- HfWCo (space group Imma): r²SCAN average volume per atom 16.0 Å³/atom
- LiNbO3-type FeO3Sc: r²SCAN+U largest atom-resolved magnetic moment 3.91 μB, magnetic polarization J 0.00 T, energy advantage of parallel spin alignment over the best alternative arrangement -164.7 meV per magnetic atom [observed: ordered moment 3.71 μB (for Fe, 5 K, neutron powder diffraction)]
- BaLaScHfO6 (space group F-43m): r²SCAN ΔE_f -3.63 eV atom⁻¹
- BiMgNa (space group Pnma): r²SCAN mass density 5.08 g/cm3, energy relative to the most stable decomposition products 12 meV/atom, cohesive energy of the solid 2.21 eV atom⁻¹